DFT results

Experiment gives ZrO2 (P42/nmc) at ambient pressure a volume of 11.16 Å³/atom (diffraction). Calculations on ZrO$_2$ [P4$_2$/nmc] (pressurized to 1.5 GPa) with DFT-r2SCAN yield an atomic volume of 11.2 Å^3/atom.
Calculations on Sn$_3$Se$_2$O$_4$ [C2] with DFT-PBE yield an atomic volume of 25.8 Å^3/atom.